According to r2SCAN+D3(BJ), H₁₂CuSnN₂O₆ (space group P1̄) ((100) biaxial strain, ε = -1.5%) (remark: doubtful) has an average electron effective mass of 3.51 m0. At the PBEsol level, Ni₂MnGa (space group Fm3̄m) ((111) biaxial strain, ε = +1.5%) shows a calculated band gap Eg of 0.0 eV. In experiments on unstrained Ni2MnGa (phase not stated), the band gap is 0 eV (metallic, no gap). According to SevenNet-l3i5 (machine-learned potential), Bi₂CS (space group Cm) (remark: doubtful: this method may have relaxed the cell to another structure than the given one) has a Hill shear modulus of 44.90 GPa, a polycrystalline Young's modulus (Hill) of 119.7 GPa, a Hill-averaged Poisson ratio of 0.333, a longitudinal sound velocity vl (polycrystalline) of 4.453 km/s, a S-wave velocity of the polycrystalline material of 2.228 km/s and a ΘD (elastic) of 268.8 K. According to rigid-ion Morse (force field), TiSi3O8 (space group P-4m2) (+1% uniaxial strain along [001]) has an E_strain of 0.395 meV per atom and a uniaxial stress σ (positive in tension) of 0.698 GPa. At the PBEsol level, HfSiS (space group P4/nmm) shows a volume per atom of 16 Å3/atom. In experiments on HfSiS (P4/nmm), the volume is 16.52 Å³/atom (diffraction). According to PBE, CdZnS2 (space group R3m) has a calculated minimum direct energy gap of 1.402 eV. According to PBE, Li₂Pt₇Pd₇ (space group Cm) ((010) biaxial strain, ε = -0.8%) has a density of states within about 0.4 eV of the Fermi energy of 1.071 states/eV per atom, an E_strain of 2.091 meV per atom and an average in-plane stress (tensile positive) of -2.460 GPa. At the PET-OMAD-S (machine-learned potential) level, Na₂BaMgPNO₈ (space group P3) (+1.2% uniaxial deformation along [112̄0]) shows a volume per atom of 12 Å3/atom. At the RPBE level, SrAl₂Si₂ (space group P3̄m1) (at a pressure of 1.5 GPa) shows a density of states within about 0.2 eV of the Fermi energy of 0.128 states/eV per atom. At the PBEsol+D3(BJ) level, trigonal Se (space group P3221) (-0.8% biaxial strain in the (10-10) plane) shows an E_strain of 0.877 meV per atom and an average in-plane stress (tensile positive) of -0.818 GPa. At the PBE level, a free-standing 2D crystal of In₂Te₃ shows a density of states within about 0.2 eV of the Fermi energy of 0.389 states/eV per atom. According to PBEsol, SrCaCu2O4 (space group P4/mmm) (-2% biaxial strain in the (110) plane) has a density of states within about 0.2 eV of the Fermi energy of 0.178 states/eV per atom, an E_strain of 8.759 meV per atom and an average in-plane stress (tensile positive) of -5.609 GPa. At the PBE+U level, LiGd₃GeS₇ (space group P6₃) shows an a-axis lattice constant of 9.938 Å and a c of 5.893 Å. In the lab, LiGd3GeS7 (P63) shows a = 9.9, c = 5.753 Å (hexagonal). According to r2SCAN, rock-salt TaC has an E_f of -0.7 eV per atom. Measurements on it find a formation enthalpy of -144.1 kJ/mol (298 K). At the r2SCAN level, CoAu₂AgSn₄ (space group P2/m) shows a magnetic moment per atom of 0.1 μ_B/atom. According to PBE, MoSn3S8 (space group R-3m) (-3.6% biaxial strain in the (11-20) plane, other dimensions held) has an avg. NN distance rNN of 2.494 Å, a minimum distance from Mo to its nearest neighbors of 2.433 Å and a distance from molybdenum to the furthest atom in its first coordination sphere of 2.442 Å.